Compound & Symmetry & System & Functional & Remark & Result & experiment \\
\hline
Pd$_4$YZn$_8$ & C2/m & substitutional magnesium impurity at the zinc site (12-fold site), 1 in 16 & PBEsol & - & average DOS within approximately ±0.4 eV of the Fermi level 0.439 states/eV per atom & - \\
ordered MgIn$_{0.8}$Al$_{0.2}$ & P4/mmm & (110) slab, 8.9 Å film & HSE06 & - & average DOS within approximately ±0.2 eV of the Fermi level 0.362 states/eV per atom & - \\
Al$_2$NiO$_4$ & I4$_1$/amd & - & LDA & - & average DOS within approximately ±0.4 eV of the Fermi level 0.447 states/eV per atom; DOS spin polarization near E$_F$ -99.25 %; maximum site-projected spin moment 1.538 μB & - \\
BaSrTl4S4 & P2/m & - & r2SCAN+rVV10 & - & harmonic mean of the directional hole effective masses 0.368 m0; G$_{Hill}$ 16.42 GPa; Young's modulus (Voigt–Reuss–Hill average) 41.52 GPa; E$_{mix}$ (ref. BaTl$_2$S$_2$ and SrTl$_2$S$_2$, both R-3m) 4.318 meV per atom; Poisson's ratio (Hill) 0.265; v$_L$ (polycrystal) 2.809 km s⁻¹ & - \\
Mg$_2$Pd & I4/mcm & (101) slab, 8.4 Å film & r2SCAN & - & surface energy γ 1.09 J/m^2 & - \\
Co4PdNi & P3m1 & (11-20) surface, 6.3 Å film & EAM (force field) & - & surface energy γ 2.02 J/m^2 & - \\
CsCuO & I4/mmm & - & r2SCAN+D3(BJ) & - & V/N 23.9 Å³/atom & CsCuO (Ama2): volume 25.60 Å³/atom (diffraction) \\
Ga$_3$MnNi$_2$ & P4/mmm & (110) slab, 5.8 Å film & PBEsol & - & work function Φ 4.76 eV & - \\
F$_6$MgMo & C2/m & freestanding sheet, 1 layer & rVV10 & - & cleaving energy 0.29 J/m^2 & - \\
montebrasite (AlHLiO$_5$P) & - & substitutional silicon impurity at the aluminum site (site 1 of 2), 1 in 4 & TASK & - & net spin magnetization integrated over the cell 0.998 μB; maximum site-projected spin moment 0.485 μB & - \\
Al$_{12}$Ga$_3$Zn & P4/mmm & neutral aluminum monovacancy (site 2 of 5), 32-atom cell & HSE06 & - & average DOS within approximately ±0.4 eV of the Fermi level 0.355 states/eV per atom & - \\
Ca$_2$Pd$_9$Zr & P4/mmm & neutral palladium monovacancy (site 3 of 4), 24-atom cell, from the pure elements & HSE06 & doubtful: it includes the strain energy of another functional's geometry & energy of formation 1.28 eV & - \\
ordered Sr$_{0.5}$Ca$_{0.5}$O & P4/mmm & substitutional fluorine impurity at the oxygen site (next to 2 Ca and 4 Sr), 1 in 16 & LMBJ & doubtful: the moment doesn't fit the electron count, so bands are partly filled on this k-mesh & net spin magnetization integrated over the cell 0.778 μB; maximum site-projected spin moment 0.044 μB & - \\
IrPt2S6 & C2/m & sheet, 1 layer & r2SCAN+D3(BJ) & - & average DOS within approximately ±0.2 eV of the Fermi level 0.649 states/eV per atom & - \\
CGe$_2$Si$_5$Sn$_2$ & Cm & - & GFN1-xTB (tight binding) & - & V/N 21.2 Å³/atom & - \\
Ni$_4$P$_2$Sr & Cmmm & - & PBEsol & - & lowest zone-center optical phonon frequency (negative if imaginary) 72.44 cm-1 & - \\